{"compound": "Si5C2Ge3", "space_group": "Cm", "system": "Sn substituting for Ge (site 2 of 3), 1 in 9", "method": "r2SCAN meta-GGA", "density of states within about 0.4 eV of the Fermi level [states/eV per atom]": 0.081}
{"compound": "Mn", "space_group": "Fm-3m, no. 225", "system": "substitutional nickel, 1 of 27 replaced", "method": "DFT (PBE)", "remark": "doubtful: it includes the strain energy of another functional's geometry", "substitution energy [eV]": 0.1}
{"compound": "InAlO3", "space_group": "R3c, no. 161", "system": "neutral fluorine interstitial defect, supercell of 40 atoms", "method": "DFT (PBE)", "net spin moment of the cell [μB]": 1, "largest spin moment on one atom [μB]": 0.150}
{"compound": "HfSiTe", "space_group": "P4/nmm, no. 129", "system": "(100) facet, 3.7 Å slab", "method": "WC", "remark": "doubtful: it includes the strain energy of another functional's geometry", "surface energy [J/m2]": 1.5}
{"compound": "TiMo", "space_group": "P21/m", "system": "(001) surface, 15.2 Å film", "method": "DFT (PBE)", "work function [eV]": 3.4}
{"compound": "Ga2InSb3", "space_group": "P3m1, no. 156", "system": "(11-20) facet, 6.6 Å slab", "method": "DFT (PBEsol)", "electron affinity [eV]": 4.6}
{"compound": "ordered Ga0.6Al0.4P0.2Sb0.2As0.6", "space_group": "Cm, no. 8", "method": "DFT (PBE)", "electron effective mass [m_e]": 0.05}
{"compound": "Co6MoSi6", "space_group": "P6/mmm, no. 191", "system": "(10-11) facet, 11.0 Å slab", "method": "DFT (PBE)", "density of states within about 0.2 eV of the Fermi level [states/eV per atom]": 0.757}
{"compound": "TiGeSi2O8", "space_group": "C2", "method": "MACE-MPA-0 (machine-learned potential)", "elastic Debye temperature [K]": 410.7}
{"compound": "ordered CoGe0.5Si0.5", "space_group": "P21, no. 4", "system": "(001) facet, 13.5 Å slab", "method": "r2SCAN meta-GGA", "mean distance to the nearest neighbour [Å]": 2.290, "distance between the film's outermost nuclei [Å]": 12.77, "shortest distance between two atoms [Å]": 2.204}
{"compound": "InNbSe2Te2", "space_group": "P2/m, no. 10", "system": "iodine substitutional on tellurium, 25% I substitution", "method": "PBE+D3(BJ)", "remark": "doubtful", "lattice constant b [Å]": 3.773, "change in volume per atom [%]": 3.235}
{"compound": "Sn3Se2S4", "system": "zirconium substitutional on tin (site 1 of 2) in a sheet, 1 of 12 replaced", "method": "PBE0@PBE", "ionization potential [eV]": 7.5}
{"compound": "Ni3IrGe2Si2", "space_group": "I4mm, no. 107", "system": "(100) facet, 4.6 Å slab", "method": "DFT (PBE)", "calculated band gap [eV]": 0.0}
{"compound": "LiSc2AuO4", "space_group": "C2/m", "method": "DFT (PBE)", "density [g/cm³]": 5.460, "mean distance to the nearest neighbour [Å]": 1.993, "mean distance from Li to its 2 nearest neighbours [Å]": 1.898}
{"compound": "tetragonal SrTiO3", "space_group": "I4/mcm", "method": "DFT (PBE)", "mean electronic relative permittivity": 6.231, "long-wavelength refractive index (mean over directions)": 2.496, "measured": "SrTiO3 (cubic perovskite, Pm-3m): electronic permittivity = 5.1 (single crystal, ellipsometry); SrTiO3 (cubic, Pm-3m): refractive index = 2.409 (at 589 nm, synthetic)"}
{"compound": "In2AlSb3", "space_group": "P3m1, no. 156", "system": "neutral indium on the aluminum site, supercell of 24 atoms", "method": "DFT-LDA", "calculated gap between filled and empty levels [eV]": 0.142}